DFT results

zinc-blende SZn was studied in AM05, where its mean atomic volume equals 19.8 A^3/atom. As measured, it has a volume of 19.84 Å³/atom (diffraction).
GaN3Sc2 (I4/mmm) was studied in GGA-PBE, where its mean atomic volume equals 11.1 A^3/atom.
Within optB88-vdW, fcc Ir (Fm-3m) (+3% biaxial strain in the (001) plane) is found to have a mean atomic volume of 15.1 A^3/atom. In experiments on unstrained Ir (Fm-3m), the volume is 14.15 Å³/atom (diffraction).
Within r²SCAN, NaPd (Fd-3m) is found to have a mean atomic volume of 17.7 A^3/atom.
tetragonal GeO2 (at a pressure of 12 GPa) was studied in GGA-PBEsol, where its mean atomic volume equals 9.0 A^3/atom. Experiment gives GeO2 (P42/mnm) at ambient pressure a volume of 9.21 Å³/atom (diffraction).
Ru2TaTi (P-6m2) was studied in GGA-PBE, where its mean atomic volume equals 15.6 A^3/atom.
Within r²SCAN, B1 SSr (biaxially strained by +0.75% in the (001) plane) is found to have a mean atomic volume of 28.0 A^3/atom. Experiment gives unstrained SSr (Fm-3m) a volume of 27.27 Å³/atom (diffraction).
GeMo2Si3 (P4mm) was studied in PET-MAD-S 1.6 (machine-learned potential), where its mean atomic volume equals 13.7 A^3/atom.